r2SCAN+rVV10 gives NbCrGe [P6̄2m] (no spin) a volume of 14.5 Å³ per atom.
r2SCAN meta-GGA gives MnFe₃ [Pm3̄n] a volume of 12.2 Å³ per atom.
r2SCAN meta-GGA predicts that TaNbO₅ [Pnma] has a volume of 17.9 Å³ per atom.
HSE06 hybrid DFT gives sulvanite-type Cu3NbS4 [P-43m] a volume of 21.6 Å³ per atom. In the lab, it shows a volume of 20.80 Å³/atom (294 K, diffraction).